C6H10Cl2N2 (P-1): theory against experiment

Volume. Calculations give 9.8 Å³/atom with r2SCAN+rVV10. In the lab it is 10.32 Å³/atom (293 K, diffraction).